{"formula": "Gd2O3", "sg": "P-4m2", "xc": "GGA-PBEsol", "V/N [Å³/atom]": 15.9, "lab value": "Gd2O3 (Ia-3): volume 15.70 Å³/atom (diffraction)"}
{"formula": "HfSi2Ti", "sg": "Pmn2_1", "xc": "GGA-PBE", "N(E) within ~0.2 eV of E_F [states/eV per atom]": 0.279}
{"formula": "alpha-cristobalite-like CO2", "sg": "P4_12_12", "case": "(001) plane strained biaxially by -3.6%, remaining dimensions unchanged", "xc": "PBEsol+D3", "direction-averaged hole mass m_h (harmonic mean) [m₀]": 1.345}
{"formula": "cubic perovskite BaO3Zr", "xc": "GGA-PBE", "Poisson's ratio (Voigt–Reuss–Hill average)": 0.245, "v_L (polycrystal) [km/s]": 6.690, "polycrystalline transverse sound velocity [km/s]": 3.887, "elastic-constant Debye temperature T_D [K]": 519.4, "lab value": "Poisson's ratio 0.237 (polycrystal, 96% dense, 298 K), Debye temperature 544 K (from elastic constants, ultrasonic pulse echo)"}
{"formula": "Pt2SSeTe2", "sg": "Pm", "xc": "optB88-vdW", "frequency of the lowest Γ-point optical mode (negative values denote imaginary frequencies) [1/cm]": 84.06}
{"formula": "BiS3Sb", "sg": "C2", "case": "(001)-plane biaxial strain: +2%", "xc": "GGA-PBEsol", "distance from Bi to its farthest first-shell neighbor [Å]": 2.890, "ε_zz (z normal to the (001) plane) [%]": -0.446}
{"formula": "ZnY6Ag", "sg": "P-6m2", "case": "on the lattice of MgY6Ag", "xc": "GGA-PBE", "N(E) within ~0.2 eV of E_F [states/eV per atom]": 1.321}
{"formula": "BiMnSbTe4", "case": "ultrathin sheet, under an in-plane biaxial strain of +3.6%", "xc": "PET-OMat-S (machine-learned potential)", "strain energy [meV atom⁻¹]": 17.39, "mean normal membrane stress (tension positive) [N/m]": 3.192}
{"formula": "Pb7SeTe6", "sg": "C2/m", "case": "(001)-plane biaxial strain: -0.8%", "xc": "GGA-PBEsol", "lattice parameter a [Å]": 19.55, "unit-cell edge length b [Å]": 4.486, "cell parameter along the c axis [Å]": 11.15, "ρ [g/cc]": 8.408, "average nearest-neighbor distance ⟨d_NN⟩ [Å]": 3.149, "shortest Pb–X distance (X in the first shell) [Å]": 3.075}
{"formula": "Si3GeSn2", "sg": "P3m1", "xc": "PET-OMat-S (machine-learned potential)", "bulk modulus B [GPa]": 54}
{"formula": "ScInAlN3", "sg": "P3m1", "xc": "LDA", "static dielectric constant κ": 32.4}
{"formula": "As2Ga6P3Sb", "sg": "P1", "xc": "PBEsol+D3", "electron effective mass m* [m₀]": 0.06}